Simulation summary

When MnRuPdAl [F-43m] is calculated with PBEsol (remark: not the ground state), the average volume per atom is 13.5 Å^3/atom. When Ag$_{2}$CdSnS$_{4}$ [Pm] is calculated with PET-OMat-S (machine-learned potential), the average volume per atom is 25.6 Å^3/atom. We ran MACE-MPA-0 (machine-learned potential) on Zn3Si [P63/mmc] (remark: doubtful: the cell is unstable against strain in DFT) and found that its elastic constant C$_{11}$ is 87.78 GPa, its elastic constant C$_{12}$ is 89.89 GPa, its elastic constant C$_{13}$ is 49.72 GPa, its elastic constant C$_{33}$ is 80.21 GPa and its elastic constant C$_{44}$ is -1.88 GPa. We ran r2SCAN on BaMgSbF [P4/nmm] and found that its ρ$_{calc}$ is 4.811 g/cc, its mean nearest-neighbor separation is 2.777 Å, its a-axis lattice constant is 4.606 Å, its cell parameter along the c axis is 9.839 Å and its Sb-site bond length averaged over the 4 nearest neighbours is 2.878 Å. Measurements on it find a = 4.573, c = 9.818 Å (LaOAgS-type (1111) tetragonal, 293 K, powder XRD). We ran PBEsol on Ca$_{2}$AlGaSb$_{2}$O$_{10}$ [C2] (remark: without LO-TO splitting) and found that its highest Γ-point phonon frequency is 826 1/cm. When RbNa2Sc3S6 [Cm] is calculated with rMS-RPBEl, the E$_{f}$ is -1.69 eV/atom. We ran r2SCAN on K$_{2}$MgGeSe$_{4}$ [I-42m] ((110) biaxial strain, ε = +1.2%) and found that its strain energy E$_{s}$ is 1.395 meV/atom and its direction-averaged in-plane stress σ$_{ip}$ (positive for tension) is 0.674 GPa. We ran PBEsol on MoPt [P-6m2] (same cell size and shape as MoRu) (remark: without LO-TO splitting) and found that its highest Γ-point phonon frequency is 249 1/cm. When KAlSiO$_{4}$ [I-4] is calculated with r2SCAN+D3(BJ)-ATM, the minimum optical phonon frequency ω$_{min}$ at the Γ point (imaginary modes negative) is 79.45 1/cm, the average high-frequency dielectric constant is 2.268, the direction-averaged n(0) is 1.506 and the Δn (n$_{e}$ − n$_{o}$) is -0.004. When KAlSiO4 (kaliophilite) is measured, the refractive index is 1.532 (at 589 nm, single tabulated index). When KAlSiO4 (kalsilite, P63) is measured, the size of the birefringence is 0.005 (at 589 nm). When spinel Mg$_{2}$GeO$_{4}$ (+3% strain along [001], no Poisson relaxation) is calculated with HSE06, the computed direct gap E$_{g}$,dir is 5.009 eV, the strain energy E$_{s}$ is 7.752 meV/atom and the uniaxial stress (+ tensile, − compressive) is 7.981 GPa. When Mg2GeO4 (spinel, Fd-3m) is measured, the optical gap is 5.1 eV (film, spectroscopic ellipsometry). We ran HSE06 on Zr$_{8}$In [I4/mmm] (remark: without LO-TO splitting) and found that its highest Γ-point phonon frequency is 191 1/cm. We ran r2SCAN on Ca$_{3}$Ag$_{2}$Zn$_{2}$P$_{4}$ [P-3m1] and found that its near-Fermi-level density of states (DOS, window half-width ≈ 0.4 eV) is 0.069 states/eV per atom. We ran HSE06 on ZnRhF$_{6}$ [R-3] and found that its computed E$_{gap}$ is 2.22 eV. We ran M06-2X on MgCdHgTe$_{3}$ [Cm] and found that its computed direct gap E$_{g}$,dir is 3.630 eV. When FeGeO$_{3}$ [Pmma] is calculated with r2SCAN, the net magnetic moment μ is 0.80 μ_B/atom. We ran r2SCAN on SrCu2Ge2 [I4/mmm] and found that its average volume per atom is 18.4 Å^3/atom. We ran MACE-MPA-0 (machine-learned potential) on Pb$_{3}$HgSe$_{3}$Te [R3m] and found that its average volume per atom is 29.7 Å^3/atom. When Rb$_{3}$TeF [Pm-3m] is calculated with PBEsol, the computed direct gap E$_{g}$,dir is 2.165 eV. When stannite Ag$_{2}$CdSnSe$_{4}$ is calculated with rev-vdW-DF2, the E$_{f}$ is -0.28 eV/atom. Measurements on Ag2CdSnSe4 (orthorhombic, Cmc21) find a formation enthalpy of -300.8 kJ/mol (298 K, EMF). We ran PBEsol on ordered Cd$_{0.5}$Zn$_{0.5}$Ga$_{3}$ [P4/mmm] and found that its minimum optical phonon frequency ω$_{min}$ at the Γ point (imaginary modes negative) is 28.17 1/cm. When AgScS$_{2}$ [P3m1] is calculated with HSE06, the conduction-band effective mass is 0.87 m_0. When K$_{4}$H$_{3}$F [I4/mmm] is calculated with r2SCAN, the minimum optical phonon frequency ω$_{min}$ at the Γ point (imaginary modes negative) is 88.10 1/cm. We ran r2SCAN on K$_{2}$Mg$_{2}$PAs [P4mm] (remark: without LO-TO splitting) and found that its highest Γ-point phonon frequency is 328 1/cm. When Na$_{6}$S$_{2}$Se [I4/mmm] is calculated with PBEsol+D3 (remark: doubtful: it includes the strain energy of another functional's geometry), the E$_{f}$ is -1.11 eV/atom. We ran optB86b-vdW on CaYCo$_{2}$Ge$_{2}$ [C2/m] and found that its near-Fermi-level density of states (DOS, window half-width ≈ 0.4 eV) is 0.819 states/eV per atom. When La$_{2}$HfO$_{5}$ [Cmcm] is calculated with PBEsol (remark: without LO-TO splitting), the highest Γ-point phonon frequency is 660 1/cm. When MgSc$_{2}$In [Fm-3m] is calculated with MS-PBEl, the average volume per atom is 22.8 Å^3/atom. When W3SSe5 [P3m1] is calculated with r2SCAN+rVV10, the minimum optical phonon frequency ω$_{min}$ at the Γ point (imaginary modes negative) is 14.40 1/cm. When chalcopyrite ZnSnN2 [I-42d] (+0.5% biaxial strain in the (001) plane) is calculated with M06-SX, the average volume per atom is 13.4 Å^3/atom. We ran PBEsol on SrZrCu$_{2}$ [P4/mmm] and found that its directionally averaged resistivity–mean free path product is 13.21 10⁻¹⁶ Ω m², its in-plane ρ$_{0}$ × λ (⊥ c) is 10.28 10⁻¹⁶ Ω m², its out-of-plane (c-axis) ρλ product is 30.73 10⁻¹⁶ Ω m², its Hill-averaged Poisson ratio is 0.301, its longitudinal wave velocity of the polycrystalline aggregate is 4.146 km s⁻¹ and its isotropic aggregate V$_{S}$ is 2.212 km s⁻¹. When Fe$_{3}$Cu$_{3}$Sb$_{2}$As [P-6] is calculated with PBEsol+DMFT (remark: not the ground state), the computed E$_{gap}$ is 0.00 eV. When WTaC2 [P-3m1] is calculated with PBEsol, the computed E$_{gap}$ is 0.00 eV.